Simulation summary

LAK run on Ti₂GeC (R3m, no. 160) finished: calculated band-gap energy = 0.00 eV; vs measured: Ti2GeC (P63/mmc): band gap = 0 eV (a metal, no gap)
SCAN run on Cu₂HgSiSe₄ (I4̄2m, no. 121) (remark: doubtful: it includes the strain energy of another functional's geometry) finished: formation energy = -0.31 eV/atom
vdW-DF2 run on VPt (P4/mmm, no. 123), biaxial ε_∥ = +4.5%, (100) plane finished: cell volume per atom = 16.6 Å³ per atom; vs measured: unstrained VPt (P4/mmm): volume = 14.08 Å³/atom (diffraction)
CHGNet 0.3.0 (machine-learned potential) run on M'-type yttrium orthotantalate, biaxial ε_∥ = -2%, (100) plane finished: strain energy E_s = 6.561 meV atom⁻¹, avg. in-plane stress (+ = tension) = -4.173 GPa
WC run on ordered Mg₀.₅Hg₀.₅S (Pmc2₁, no. 26) (remark: doubtful: it includes the strain energy of another functional's geometry) finished: energy relative to the P4̄m2 phase = -0.87 meV atom⁻¹
SevenNet-l3i5 (machine-learned potential) run on HfMo₂SiC₄ (P3m1, no. 156) (remark: doubtful: it relaxed to a cell whose proportions differ from the given one's by over 8%) finished: bulk elastic modulus = 201 GPa
DFT (PBEsol) run on Ag₃AlGa₂O₆ (C2/m, no. 12), +2% [001] uniaxial strain finished: cell volume per atom = 11.6 Å³ per atom
r2SCAN meta-GGA run on Ba₄N₂HBr (R3̄m, no. 166), biaxial ε_∥ = -1.5%, (0001) plane finished: strain energy E_s = 2.987 meV atom⁻¹, avg. in-plane stress (+ = tension) = -1.215 GPa
rev-vdW-DF2 run on NbMoS₄ (Pm, no. 6) finished: mean density of states in a window of roughly ±0.4 eV centred on E_F = 0.540 states/eV per atom
r2SCAN meta-GGA run on Zn₂InN (R3̄m, no. 166) finished: calculated band-gap energy = 0.00 eV
mTASK run on Ba2CaSeO6 (Fm-3m) finished: calculated band-gap energy = 4.39 eV
HSE03 run on Sr₂Mg₂Zn₂Si₃Ge (C2, no. 5) finished: mean density of states in a window of roughly ±0.2 eV centred on E_F = 0.180 states/eV per atom